Formula	Space group	Case	measured	Functional	Remark	Result
indium(III) telluride	Imm2	-	In2Te3 (F-43m): smallest direct gap = 1.14 eV (298 K)	HSE03	-	theoretical lowest direct band-gap energy E$_{dir}$ 0.801 eV
chalcopyrite copper aluminum disulfide	-	+1% (001) biaxial strain	unstrained CuAlS2 (chalcopyrite, I-42d): band gap = 3.35 eV	LC-ωPBE	-	theoretical lowest direct band-gap energy E$_{dir}$ 7.897 eV
CdPb$_2$SnS$_4$	C2/m	-	-	r2SCAN meta-GGA	-	theoretical lowest direct band-gap energy E$_{dir}$ 0.910 eV
In$_5$Ga$_3$Se$_7$S	P3m1	P = 0.5 GPa	-	r²SCAN-L	-	theoretical lowest direct band-gap energy E$_{dir}$ 0.791 eV
C15Bi2O15W3	P-1	at 0.5 GPa	-	HSE06 hybrid DFT	-	theoretical lowest direct band-gap energy E$_{dir}$ 2.751 eV
Cs$_2$KZrOF$_5$	I4mm	-	-	DD-r²SCANH	-	theoretical lowest direct band-gap energy E$_{dir}$ 9.059 eV
Pb2CdSn2S5	R-3m	-	-	DFT (PBEsol)	doubtful: the gap is so narrow that the bands may be crossed or inverted	theoretical lowest direct band-gap energy E$_{dir}$ 0.114 eV
BaCaPb	Pnma	-	-	HSE06 hybrid DFT	-	theoretical lowest direct band-gap energy E$_{dir}$ 0.681 eV
Ba$_2$SnGeO$_6$	P4/mmm	-	-	HSE06 hybrid DFT	-	theoretical lowest direct band-gap energy E$_{dir}$ 2.177 eV
titanium orthosilicate	Pmmm	-	-	HSE06 hybrid DFT	-	theoretical lowest direct band-gap energy E$_{dir}$ 2.910 eV
BeSe	P63/mmc	at 4 GPa	BeSe (zincblende, F-43m) at ambient pressure: smallest direct gap = 5.5 eV (direct gap at zone centre)	GW (G0W0@r²SCAN)	-	theoretical lowest direct band-gap energy E$_{dir}$ 3.519 eV
LiZrIrSi	F-43m	in the unit cell of LiTiIrSi	-	r²SCANh	-	theoretical lowest direct band-gap energy E$_{dir}$ 2.963 eV
BaPbTi$_2$O$_6$	Amm2	[010] axis strained uniaxially by +2.4%	-	SCAN	-	theoretical lowest direct band-gap energy E$_{dir}$ 2.909 eV
MgAu$_2$F$_{12}$	P-4m2	P = 1 GPa	-	B3LYP	-	theoretical lowest direct band-gap energy E$_{dir}$ 3.512 eV
MgCd$_2$Zn$_2$O$_5$	I-4m2	+1.6% (001) biaxial strain	-	DFT (PBEsol)	-	theoretical lowest direct band-gap energy E$_{dir}$ 0.402 eV
Bi$_4$As$_2$Se$_3$	P-3m1	[1-100] axis strained by +1.5%, remaining dimensions unchanged	-	HSE06+D3	-	theoretical lowest direct band-gap energy E$_{dir}$ 0.763 eV; E(ε) − E(0) 1.862 meV per atom; stress along the uniaxial loading direction (positive for tension) 1.457 GPa
Ga$_4$Al$_2$N$_5$P	Cm	P = 2 GPa	-	r2SCAN meta-GGA	-	theoretical lowest direct band-gap energy E$_{dir}$ 0.463 eV
monoclinic GeBiSbTe4	Cm	ε_biax = -3.6% in the (100) plane	unstrained GeBiSbTe4 (trigonal, R-3m): band gap = 0.2 eV	HSE06 hybrid DFT	-	theoretical lowest direct band-gap energy E$_{dir}$ 0.166 eV
ZnSnSSe	P63mc	+1% biaxial strain in the (0001) plane, other dimensions held	-	GLLB-SC	-	theoretical lowest direct band-gap energy E$_{dir}$ 1.781 eV
PbHfS$_3$	R3c	-	-	HSE06 hybrid DFT	-	theoretical lowest direct band-gap energy E$_{dir}$ 2.110 eV; E − E(Pm-3m) -176.3 meV per atom
skippenite (Bi$_2$Se$_2$Te)	-	[0001] axis strained uniaxially by +1.2%	unstrained Bi2Se2Te (alloy, R-3m): band gap = 0.25 eV (ARPES at 10-80 K)	HSE06+D3	-	theoretical lowest direct band-gap energy E$_{dir}$ 1.440 eV; optical transition energy (median) 3.027 eV; E(ε) − E(0) 0.340 meV per atom; stress along the uniaxial loading direction (positive for tension) 0.265 GPa
MgCd$_3$Zn$_2$O$_6$	Cm	-	-	DFT (PBEsol)	-	theoretical lowest direct band-gap energy E$_{dir}$ 0.268 eV
Sr$_2$Se$_3$	P-1	-	-	HSE06 hybrid DFT	-	theoretical lowest direct band-gap energy E$_{dir}$ 1.943 eV; modulus of rigidity (Hill average) 17.23 GPa; Young's modulus E in the Hill approximation 45.36 GPa; ν (Hill average) 0.316; polycrystalline longitudinal elastic wave velocity v$_l$ 3.755 km/s; isotropic aggregate V$_S$ 1.947 km/s
CGa$_4$Cl$_6$O	R3m	-	-	HSE06+D3	-	theoretical lowest direct band-gap energy E$_{dir}$ 3.744 eV; orientationally averaged effective hole mass (harmonic average) 1.083 mₑ